AgCd2AlSe2S2 (space group Cm) by r2SCAN+rVV10 → volume per atom 24.5 Å³ per atom
Ag2InGaO4 (space group P-3m1) by HSE → volume per atom 13.4 Å³ per atom
ZrAuGa (space group P-6m2) by r2SCAN+rVV10 → volume per atom 18.3 Å³ per atom
Ti3AlO (space group Pm-3m) by r²SCAN → volume per atom 13.8 Å³ per atom
ZrO2 (zirconium dioxide) (space group Pca2_1) by r²SCAN → volume per atom 11.4 Å³ per atom [lab value: volume = 11.28 Å³/atom (diffraction)]
olivine-type CaYGaO4 (space group Pnma) by r²SCAN → volume per atom 14.1 Å³ per atom
KNaNbOF5 (space group P4/nmm) by r²SCAN → volume per atom 16.6 Å³ per atom [lab value: KNaNbOF5 (Pna21): volume = 15.75 Å³/atom (153 K, diffraction)]
Ca14CdZnO16 (space group Pmmm) by r2SCAN+U → volume per atom 13.5 Å³ per atom